First-principles data

[MACE-MPA-0 (machine-learned potential)] Zr₂NbSnTe₈ (space group P2/m) (remark: doubtful: it relaxed to a cell whose proportions differ from the given one's by over 8%; without LO-TO splitting): ω_max(Γ) = 182 cm-1
[SevenNet-l3i5 (machine-learned potential)] BaRbFe₄As₄ (space group Cmmm) (remark: without LO-TO splitting): ω_max(Γ) = 274 cm-1
[DFT (LDA)] CaF2-type NiSi₂, uniaxial ε_[001] = +3%, ε⊥ = 0 (remark: without LO-TO splitting): ω_max(Γ) = 327 cm-1
[PET-OMat-S (machine-learned potential)] YSc₂GaN₄ (space group P1) (remark: without LO-TO splitting): ω_max(Γ) = 610 cm-1
[SevenNet-0 (machine-learned potential)] Nb₂CTi (space group R3̄m) (remark: without LO-TO splitting): ω_max(Γ) = 599 cm-1
[MEAM (force field)] MnFe₂Ni (space group C2/m) (remark: without LO-TO splitting): ω_max(Γ) = 262 cm-1
[PET-OMat-S+D3(BJ) (machine-learned potential)] TlGaSeTe (space group P6̄m2) (remark: without LO-TO splitting): ω_max(Γ) = 272 cm-1
[vdW-DF-cx] In₂NSb (space group P4̄m2) (remark: without LO-TO splitting): ω_max(Γ) = 381 cm-1
[SevenNet-l3i5 (machine-learned potential)] Na₂SrTa₂Te₇ (space group I4/mmm) (remark: without LO-TO splitting): ω_max(Γ) = 172 cm-1
[DFT (PBE)] InAlN₂ (space group P3m1), under biaxial strain of -1% in the (0001) plane (remark: without LO-TO splitting): ω_max(Γ) = 702 cm-1
[PET-OMat-S (machine-learned potential)] NaLaNi₄Si₂ (space group P6̄m2) (remark: without LO-TO splitting): ω_max(Γ) = 372 cm-1
[DFT (PBE)] MgO (space group Pm3̄n), under biaxial strain of -1% in the (001) plane (remark: without LO-TO splitting): ω_max(Γ) = 689 cm-1 [experimental value: unstrained MgO (rocksalt, Fm-3m): highest zone-centre phonon 401 cm⁻¹ (powder, IR absorption)]